Simulation summary

copper selenate (space group Cmcm)
functional: BLYP
largest single-site spin moment (m_max): 0.648 μ_B
lab value: CuSeO4 (Pnma): ordered moment = 0.9 μB (for Cu, give or take 0.1, at 7.2 K, by neutron diffraction, on a powder)

LiScNiF6 (space group P321)
functional: DFT (r2SCAN)
largest single-site spin moment (m_max): 1.780 μ_B